| formula | symmetry | method | volume per atom [Å3/atom] | experiment |
|---|---|---|---|---|
| beta-germanium disulfide | P21/c | r2SCAN+rVV10 | 25.8 | volume = 25.78 Å³/atom (diffraction) |